Calculated properties

chalcopyrite AgGaS2 [I-42d] by HSE06 => computed Eg 2.1 eV; vs measured: band gap 2.7 eV (77 K, photoluminescence excitation)
cubic perovskite CsCdF3 [Pm-3m] by the RPA on the volume (on PBE's orbitals) => RPA equilibrium volume 17.87 Å³/atom
ScTiNi2Sn [No. 127] by r2SCAN => formation enthalpy -0.6 eV atom⁻¹
GaSbSe3 [No. 62] by r2SCAN+rVV10 => volume 26 Å³/atom
Mn2Be2Al [No. 139] by r2SCAN => formation enthalpy 0.2 eV atom⁻¹
K3CoO2(O2) [No. 51] by r2SCAN+U => magnetization M 0.5 μ_B/atom
CsNaThF6 [No. 9] by r2SCAN => computed Eg 7.1 eV
Fe3UO6 [No. 148] by r2SCAN+rVV10 => formation enthalpy -2.2 eV atom⁻¹
LiCaSbO4 [No. 10] by r2SCAN => density 4.64 g/cm3, E_hull (compound itself excluded from the hull) 55 meV per atom, crystal binding energy relative to isolated atoms 4.77 eV atom⁻¹
TiMo8Pt [P4mm] by PBE => shear modulus 102 GPa, elastic modulus 267 GPa
tetragonal barium molybdate by PBE => shear modulus 23 GPa, elastic modulus 61 GPa
zinc tungstate [No. 13] by PBE => density 7.61 g/cm3, E_hull (compound itself excluded from the hull) -6 meV per atom, crystal binding energy relative to isolated atoms 5.59 eV atom⁻¹; vs measured: density 7.8 g/cm³ (experimental density)
Cs2TlLuF6 [Fm-3m] by HSE06 => computed Eg 5.9 eV
RbFeF4 [P4/mbm] by r2SCAN+U => magnetization M 0.0 μ_B/atom
Ba2Mg3As2Te2 [No. 10] by DD-r2SCANH with spin-orbit coupling => computed Eg 2.2 eV
NiPtF6 [No. 148] by r2SCAN+U => density 6.38 g/cm3, E_hull (compound itself excluded from the hull) -80 meV per atom; vs measured: density 6.35 g/cm³ (LiSbF6 type, powder)
Cr2VMoO8 [No. 1] by r2SCAN+U => largest site-resolved magnetic moment 2.33 μB, net magnetization 0.00 T, energetic preference for ferromagnetism over the lowest-lying alternative ordering -20 meV per magnetic atom
CsMgFeTe3 [No. 63] by r2SCAN+rVV10 => density 4.88 g/cm3, E_hull (compound itself excluded from the hull) 65 meV per atom, crystal binding energy relative to isolated atoms 3.25 eV atom⁻¹
Li5GeN3 [No. 9] by r2SCAN => density 3.04 g/cm3, E_hull (compound itself excluded from the hull) -122 meV per atom, crystal binding energy relative to isolated atoms 3.52 eV atom⁻¹; vs measured: Li5GeN3 (cubic, Ia-3): density 2.98 g/cm³ (X-ray)
Rh8IrAg3Zn12 [No. 139] by r2SCAN => B0 179 GPa
TeO3 [P6322], no spin by r2SCAN => shear modulus 118 GPa, elastic modulus 285 GPa
SmRhO3 [Pnma] by PBE (remark: 4f levels left out) => computed Eg 0.7 eV
Sr2LaInSe4 [No. 65] by r2SCAN+rVV10 => density 5.00 g/cm3, E_hull (compound itself excluded from the hull) 65 meV per atom, crystal binding energy relative to isolated atoms 4.64 eV atom⁻¹
vanadium dioxide [No. 12] by r2SCAN+U => formation enthalpy -2.4 eV atom⁻¹; vs measured: VO2 (P21/c): formation enthalpy -713 kJ/mol, or -2.46 eV/atom (298 K)